ZnTe (#181), -1.2% equibiaxial strain in (11-20) by BEEF-vdW → volume 27.0 Å3/atom [measured: unstrained ZnTe (F-43m): volume 28.22 Å³/atom (diffraction)]